{"compound": "Fe3PdAs4", "space_group": "P21/m", "method": "r2SCAN", "volume [Å³ per atom]": 15}
{"compound": "Li4Al3Hf3O12Cl", "space_group": "P-43n", "method": "r2SCAN", "volume [Å³ per atom]": 16}
{"compound": "CuCoF6", "space_group": "No. 12", "method": "r2SCAN+U", "volume [Å³ per atom]": 12}
{"compound": "Cs2CuAlF6", "space_group": "No. 225", "method": "r2SCAN", "volume [Å³ per atom]": 15}
{"compound": "wolframite-type ScNbO4", "method": "r2SCAN", "volume [Å³ per atom]": 12}
{"compound": "Rb2CuCl4", "space_group": "No. 64", "measured": "volume 28.70 Å³/atom (diffraction)", "method": "r2SCAN", "volume [Å³ per atom]": 29}
{"compound": "Li3TlHgSe3", "space_group": "No. 17", "method": "r2SCAN+rVV10", "volume [Å³ per atom]": 22}
{"compound": "EuAsO2I", "space_group": "No. 63", "method": "r2SCAN", "volume [Å³ per atom]": 21}
{"compound": "Ba2La2Cu4O9", "space_group": "No. 38", "method": "r2SCAN", "volume [Å³ per atom]": 14}
{"compound": "CsAu3SbP", "space_group": "No. 160", "method": "HSE06", "volume [Å³ per atom]": 36}
{"compound": "ThCo2Sn", "space_group": "No. 225", "method": "r2SCAN", "volume [Å³ per atom]": 19}
{"compound": "CaIrAl4Si2", "space_group": "P4/mmm", "method": "r2SCAN", "volume [Å³ per atom]": 18}
{"compound": "SrO", "space_group": "No. 194", "measured": "SrO (Fm-3m): volume 17.19 Å³/atom (298 K, diffraction)", "method": "HSE06", "volume [Å³ per atom]": 17}
{"compound": "InSe", "space_group": "No. 122", "method": "vdW-DF3-opt2", "volume [Å³ per atom]": 30}
{"compound": "SrZnOS", "space_group": "I212121", "method": "r2SCANh", "volume [Å³ per atom]": 19}
{"compound": "CdSO4", "space_group": "No. 121", "measured": "CdSO4 (Pmn21): volume 12.12 Å³/atom (diffraction)", "method": "r2SCAN", "volume [Å³ per atom]": 12}
{"compound": "BaUSb3", "space_group": "No. 139", "method": "PBE", "volume [Å³ per atom]": 35}
{"compound": "BaB2O4", "space_group": "No. 15", "measured": "BaB2O4 (R3c): volume 13.75 Å³/atom (98 K, diffraction)", "method": "r2SCAN+rVV10", "volume [Å³ per atom]": 14}
{"compound": "ferruccite (NaBF4)", "space_group": "Cmcm", "measured": "volume 12.11 Å³/atom (diffraction)", "method": "PBE", "volume [Å³ per atom]": 13}
{"compound": "Hf4O5N2", "space_group": "No. 8", "method": "HSE06", "volume [Å³ per atom]": 14}
{"compound": "TlFe2Te2", "space_group": "No. 65", "method": "r2SCAN", "volume [Å³ per atom]": 26}
{"compound": "PaSiN3", "space_group": "No. 62", "method": "r2SCAN", "volume [Å³ per atom]": 10}
{"compound": "Mg(O2)2", "space_group": "No. 33", "method": "r2SCAN+rVV10", "volume [Å³ per atom]": 13}
{"compound": "Cu2MnFeS4", "space_group": "No. 121", "method": "r2SCAN", "volume [Å³ per atom]": 19}